DFT results

Fe3Ni3O8 (Imm2, orthorhombic), +1.6% [001] uniaxial strain by MACE-MPA-0 (machine-learned potential) => volume 11.0 Å³ per atom
Cd3Mg4S4Se3 (R3m, rhombohedral), -1.2% (11-20) biaxial strain by DFT (PBEsol) => volume 24.7 Å³ per atom
Ge2Sn3Si3 (R3m), at 2 GPa by MACE-MPA-0 (machine-learned potential) => volume 25.6 Å³ per atom
NaCdSb (Pnma, orthorhombic), +1.6% (001) biaxial strain by DFT (PBEsol) => volume 26.8 Å³ per atom
Ta2Si4C3Ge3 (P3m1, trigonal) by rev-vdW-DF2 => volume 15.5 Å³ per atom
InSe (I4/mcm, tetragonal) by r2SCAN meta-GGA => volume 28.3 Å³ per atom
ZrO2 (P42/nmc), +3% uniaxial strain along [110] by PET-MAD-S 1.6 (machine-learned potential) => volume 11.5 Å³ per atom [measured: unstrained ZrO2 (P42/nmc): volume = 11.13 Å³/atom (diffraction)]
CdZnSeTe (R3m, rhombohedral), +1% [1-100] uniaxial strain by PET-MAD-S 1.6 (machine-learned potential) => volume 28.8 Å³ per atom
ordered Zr0.5Ti0.5Si (Pmn2_1, orthorhombic) by DFT (PBE) => volume 16.3 Å³ per atom
SrPdZnGe2 (I-4m2), +1.5% uniaxial strain along [100] by DFT (PBEsol) => volume 19.6 Å³ per atom
As3Sb (Pm), at 2 GPa by r2SCAN meta-GGA => volume 23.7 Å³ per atom
MgFeO2 (P4/mmm, tetragonal) by DFT (PBEsol) => volume 9.8 Å³ per atom
Ba2ZrPbO6 (P4/mmm), P4/mmm order with 33% unlike pairs by DFT (PBE) => volume 15.8 Å³ per atom
2H-CrSe2 by rev-vdW-DF2 => volume 18.8 Å³ per atom
PbHgSSe (P3m1, trigonal) by DFT (PBEsol) => volume 31.0 Å³ per atom
cubic antiperovskite Cu3PdN by DFT (PBEsol) => volume 11.2 Å³ per atom
hexagonal BN, pressurized to 2 GPa by r2SCAN+rVV10 => volume 8.5 Å³ per atom [measured: BN (P63/mmc) at ambient pressure: volume = 9.04 Å³/atom (diffraction)]
ScGa2AlO6 (Cm, monoclinic) by DFT (PBE) => volume 10.8 Å³ per atom
Cs2PtC2 (P-3m1) by PET-OMat-S (machine-learned potential) => volume 30.0 Å³ per atom [measured: volume = 28.71 Å³/atom (diffraction)]
MnNiZn2Te4 (Pmm2, orthorhombic), +2% (001) biaxial strain by DFT (PBE) (remark: doubtful) => volume 28.7 Å³ per atom
NaGaF4 (R-3m, rhombohedral) by DFT-LDA => volume 10.6 Å³ per atom
rhombohedral BiFeO3 (R3c, rhombohedral), pressurized to 20 GPa by PET-OMat-S (machine-learned potential) => volume 10.6 Å³ per atom [measured: BiFeO3 (R3c) at ambient pressure: volume = 12.48 Å³/atom (diffraction)]
InGa3N2AsP (Cm, monoclinic) by r2SCAN meta-GGA => volume 16.9 Å³ per atom
NbMnIrNi (Pmm2, orthorhombic), -1% [100] uniaxial strain by DFT (PBEsol) => volume 13.4 Å³ per atom
Si4GeSn3 (P2), +3% uniaxial strain along [010] by PET-MAD-S 1.6 (machine-learned potential) => volume 25.9 Å³ per atom
Pt2CuAl6 (P-3m1) by MACE-MPA-0 (machine-learned potential) => volume 17.0 Å³ per atom
CdZnTe2 (P3m1) by DFT (PBE) => volume 32.8 Å³ per atom
purple gold (AuAl2) by MACE-MPA-0 (machine-learned potential) => volume 18.5 Å³ per atom [measured: volume = 18.00 Å³/atom (diffraction)]
Mg2ScAsO2 (I4/mmm), at 4 GPa by DFT (PBEsol) => volume 13.4 Å³ per atom
BAl5N6 (R32) by MACE-MPA-0+D3(BJ) (machine-learned potential) => volume 9.5 Å³ per atom
CuAu-ordered Ga0.5Al0.5N by r2SCAN meta-GGA => volume 10.9 Å³ per atom
MgAl2ZrO6 (P4/mmm, tetragonal) by PET-OMat-S+D3(BJ) (machine-learned potential) => volume 9.6 Å³ per atom